1. RuTcMoSc [F-43m]: r2SCAN volume 15.4 Å³ per atom
2. clinocervantite (SbO2): r²SCAN+D3 calculated least direct gap 2.98 eV [experiment: SbO2 (Pna21): band gap = 3.26 eV (powder, UV-vis absorption at room temperature)]
3. AgF [P63/mmc]: r2SCAN density 7.43 g/cm³, energy above competing phases -21 meV/atom [experiment: AgF (rock salt (B1), Fm-3m): density = 7.076 g/cm³]
4. Ra2FeO3I [P4/nmm]: r²SCAN+U formation energy -2.25 eV per atom
5. Rh2KTe2 [I4/mmm]: r2SCAN bulk modulus 41 GPa
6. Ni3Lu2La2O9 [C2/m]: r2SCAN shear modulus 71.7 GPa, Young's modulus 186 GPa
7. Pt3La4As2Te2 [Imm2]: PBE formation energy -1.31 eV per atom
8. NbAcO4 [I41/a]: HSE06 with spin-orbit coupling calculated band gap 6.09 eV
9. Sr2GeTcO6 [P4/mcc]: r²SCAN+rVV10 volume 11.6 Å³ per atom
10. AlRuNiCe2 [Cmmm]: a learned potential, which relaxed it where DFT didn't volume, as a learned potential alone relaxes it 19.80 Å³ per atom, formation energy, as a learned potential alone relaxes it -0.398 eV per atom, energy above rivals, as a learned potential alone relaxes it 61 meV per atom
11. WHfF3 [Pmmm]: HSE06 calculated band gap 0.00 eV
12. Rb2ScSbSe4 [P2/m]: mBJ calculated excess of the least direct gap over the band gap in mBJ 0.13 eV